{"formula": "rhombohedral NiCoPt₂O₆", "sg": "#146", "xc": "r²SCAN+U", "net magnetic moment μ [μB per atom]": 0.1}
{"formula": "rhombohedral Mg₂NiReO₆", "sg": "#146", "xc": "r²SCAN+U+rVV10", "V/N [A^3/atom]": 10}
{"formula": "cubic LiPtIn₂", "sg": "#225", "xc": "DFT-PBE", "V/N [A^3/atom]": 18}
{"formula": "monoclinic LiMgGaH₆", "sg": "#13", "xc": "DFT-r2SCAN", "density ρ [g/cc]": 1.95, "E_coh [eV/atom]": 2.38}
{"formula": "(H5O2)(Cl2)Cl", "sg": "P2/m", "xc": "r²SCAN+D4", "ΔEf [eV/atom]": -0.8}
{"formula": "rhombohedral CaCoNi₂", "sg": "#166", "xc": "DFT-r2SCAN", "theoretical band gap [eV]": 0.0}
{"formula": "tetragonal silica", "sg": "#122", "xc": "r²SCAN0", "theoretical lowest direct bandgap [eV]": 8.84, "density ρ [g/cc]": 2.23, "decomposition energy ΔEd (compound minus competing phases) [meV atom⁻¹]": -393, "expt.": "SiO2 (P42/mnm): optical gap 8.75 eV (single crystal, 290 K, optical absorption threshold); SiO2 (phase not stated): density 2.65 g/cm³ (crystalline)"}
{"formula": "MnSb2O6", "sg": "P321", "xc": "r²SCAN+U", "ΔEf [eV/atom]": -1.8}
{"formula": "SrYCuS3", "sg": "Cmcm", "xc": "DFT-HSE06", "net magnetic moment μ [μB per atom]": 0.0}
{"formula": "monoclinic CoAlO(AsO₄)", "sg": "#15", "xc": "DFT-HSE06", "theoretical lowest direct bandgap [eV]": 4.07, "density ρ [g/cc]": 4.57}
{"formula": "monoclinic CsCuFe₂S₄", "sg": "#5", "xc": "DFT-r2SCAN", "net magnetic moment μ [μB per atom]": 0.0}
{"formula": "triclinic Cl₄O₃", "sg": "#2", "xc": "r²SCAN+D4", "net magnetic moment μ [μB per atom]": 0.0}
{"formula": "ZnMo2O2(P2O7)2", "sg": "P-421c", "xc": "r²SCAN+U", "net magnetic moment μ [μB per atom]": 0.0}
{"formula": "tetragonal iron(II) molybdate", "sg": "#109", "xc": "PBE+U", "energy by which the lowest altermagnetic ordering is favored over its best non-AM competitor [meV per magnetic atom]": 20.0, "average altermagnetic (AM) splitting of opposite-spin bands [eV]": 0.082, "maximal altermagnetic spin-splitting energy [eV]": 0.64}
{"formula": "Nb3Ni2Os7", "sg": "P4/mmm", "xc": "DFT-r2SCAN", "ΔEf [eV/atom]": -0.1}
{"formula": "ZnMn2O4", "sg": "I41/amd", "xc": "r²SCAN+U", "net magnetic moment μ [μB per atom]": 0.0}
{"formula": "rhombohedral KRhS₂", "sg": "#166", "xc": "DFT-r2SCAN", "density ρ [g/cc]": 4.27, "decomposition energy ΔEd (compound minus competing phases) [meV atom⁻¹]": -63}
{"formula": "orthorhombic HgAl₂CrF₈", "sg": "#65", "xc": "r²SCAN+U", "net magnetic moment μ [μB per atom]": 0.0}
{"formula": "Sr2Pt2In", "sg": "C2/c", "xc": "DFT-r2SCAN", "V/N [A^3/atom]": 25, "expt.": "volume 24.86 Å³/atom (diffraction)"}
{"formula": "monoclinic AgBiCu₂I₆", "sg": "#5", "xc": "r²SCAN+rVV10", "ΔEf [eV/atom]": -0.3}
{"formula": "cubic zirconium oxysulfide", "sg": "#198", "case": "spin-paired calculation", "xc": "r²SCAN+rVV10", "ΔEf [eV/atom]": -2.8}
{"formula": "orthorhombic GaNbBr₈", "sg": "#59", "xc": "DFT-HSE06", "theoretical band gap [eV]": 2.4}
{"formula": "Li2HfN2", "sg": "P-3m1", "xc": "DFT-HSE06", "theoretical lowest direct bandgap [eV]": 3.88, "density ρ [g/cc]": 7.43, "decomposition energy ΔEd (compound minus competing phases) [meV atom⁻¹]": -113}
{"formula": "hexagonal Li₂Ga₂PbSn", "sg": "#186", "xc": "DFT-PBE", "ΔEf [eV/atom]": -0.2}
{"formula": "MgPd4P2", "sg": "Cmmm", "xc": "r²SCAN+rVV10", "ΔEf [eV/atom]": -0.6}
{"formula": "rhombohedral CrVCl₆", "sg": "#148", "xc": "DFT-PBE", "V/N [A^3/atom]": 22}
{"formula": "rhombohedral PBr₃Cl₁₄", "sg": "#146", "xc": "r²SCAN+D3", "V/N [A^3/atom]": 28}
{"formula": "orthorhombic SmFeN₂", "sg": "#63", "xc": "DFT-r2SCAN", "remark": "4f moments left out", "highest magnetic moment on any atom [μ_B]": 2.30, "saturation magnetic polarisation Js [T]": 0.00, "energetic preference for ferromagnetism over the lowest-lying alternative ordering [meV per magnetic atom]": -186}
{"formula": "orthorhombic Ra₂OSe", "sg": "#59", "xc": "DFT-r2SCAN", "ΔEf [eV/atom]": -2.4}
{"formula": "monoclinic PtAl₂Br₈", "sg": "#12", "xc": "DFT-HSE06", "theoretical lowest direct bandgap [eV]": 3.34}
{"formula": "LiSrI3", "sg": "P3m1", "xc": "r²SCAN+rVV10", "ΔEf [eV/atom]": -1.7}
{"formula": "hexagonal ScPtSn", "sg": "#189", "xc": "DFT-r2SCAN", "ΔEf [eV/atom]": -1.1}